Computed values

triclinic Ag2KSbS3 (P-1) by vdW-DF3-opt2 -> formation energy -0.47 eV per atom
chalcostibite copper antimony disulphide (Pnma) by r2SCAN, corrected for spin-orbit coupling -> formation energy -0.31 eV per atom [measured: formation enthalpy = -127 kJ/mol (at 298 K, by electromotive force measurements)]
monoclinic B2S3 (P21/c) by r²SCAN -> formation energy -0.49 eV per atom [measured: formation enthalpy = -60.4 kcal/mol (298.15 K, crystalline)]
RbTiO(PO4) (Pna21) by r2SCAN+D4 -> formation energy -2.88 eV per atom
Ru2Si3 (Pbcn) by optB86b-vdW -> formation energy -0.59 eV per atom
tetragonal Sn2ZnSr2OS6 (P-421m) by r2SCAN+rVV10, corrected for spin-orbit coupling -> formation energy -1.43 eV per atom
3R-ZrCl2 (R3m) by MACE-MPA-0 (a learned potential that was trained on PBE), at its own relaxed structure and not DFT's -> formation energy -1.66 eV per atom [measured: ZrCl2 (phase not stated): formation enthalpy = -502 kJ/mol (298.15 K)]
orthorhombic nickelous sulfate (Cmcm) by optB88-vdW -> formation energy -1.23 eV per atom [measured: formation enthalpy = -873 kJ/mol, or -1.508 eV/atom (powder, 298.15 K, calorimetry)]
LaB4 (P4/mbm) by r2SCAN+D4 -> formation energy -0.64 eV per atom
orthorhombic hexacarbonylchromium(0) (Pnma) by BLYP (remark: it relaxed far from the starting structure) -> formation energy -0.88 eV per atom
β-Ga2Se3 (Cc) by vdW-DF3-opt2 -> formation energy -0.56 eV per atom [measured: Ga2Se3 (cubic, F-43m): formation enthalpy = -408.8 kJ/mol, or -0.8474 eV/atom (298 K)]
Ba3Tb2P4S16 (Pbcn) by vdW-DF-cx -> formation energy -1.25 eV per atom
rhombohedral vanadium trichloride (R-3) by RPBE (remark: it relaxed far from the starting structure) -> formation energy -1.25 eV per atom [measured: formation enthalpy = -580.7 kJ/mol, or -1.505 eV/atom (298 K)]
witherite (BaCO3) (Pnma) by LDA -> formation energy -2.57 eV per atom [measured: formation enthalpy = -2.521 eV/atom (298 K)]
barite (barium sulphate) by revPBE+D3 -> formation energy -2.26 eV per atom [measured: formation enthalpy = -1464.4 kJ/mol, or -2.5296 eV/atom (298 K)]
In4(P2S6)3 (P21/c) by LAK -> formation energy -0.52 eV per atom
orthorhombic divanadium pentoxide (Pmmn) by LDA -> formation energy -2.55 eV per atom [measured: formation enthalpy = -2.31 eV/atom (298 K)]
hexagonal Fe2BP3O12 (P63/m) by revTPSS -> formation energy -1.97 eV per atom
orthorhombic PbVO5SeF (Pbca) by rev-vdW-DF2 -> formation energy -1.81 eV per atom
hexagonal In2BP3O12 (P63/m) by r2SCAN+D4 -> formation energy -2.35 eV per atom
HgF2 (Fm-3m) by BLYP -> formation energy -1.31 eV per atom [measured: formation enthalpy = -422.6 kJ/mol, or -1.46 eV/atom (fluorite (C1), 298.15 K)]
orthorhombic potassium triniobate (Cmcm) by PBE -> formation energy -2.64 eV per atom
pseudo-hollandite Cr5TlSe8 by rVV10 -> formation energy -0.48 eV per atom
tetragonal copper iron diselenide (P-42m) by r2SCAN0 -> formation energy -0.56 eV per atom
cubic silver orthomolybdate by HSEsol -> formation energy -1.17 eV per atom [measured: formation enthalpy = -840.9 kJ/mol]
Eu2ZnGe2OS6 (P-421m) by rVV10 -> formation energy -1.30 eV per atom
Heusler Ni2MnSn (Fm-3m) by HSE06 -> formation energy -0.33 eV per atom [measured: formation enthalpy = -118.8 kJ/mol (298 K, direct reaction calorimetry)]
LaAu (Pnma) by PBE+D3 -> formation energy -0.78 eV per atom
defect chalcopyrite zinc gallium sulfide by r²SCAN -> formation energy -0.89 eV per atom
α-niobium(IV) oxide by HSE06 -> formation energy -2.65 eV per atom [measured: formation enthalpy = -194 kcal/mol (298 K)]
monoclinic Mn3Sm2Sb4S12 (C2/m) by PBE -> formation energy -0.78 eV per atom
alpha-diarsenic tritelluride by vdW-DF3-opt2 -> formation energy -0.01 eV per atom [measured: formation enthalpy = -9 kcal/mol, or -0.0781 eV/atom (298 K)]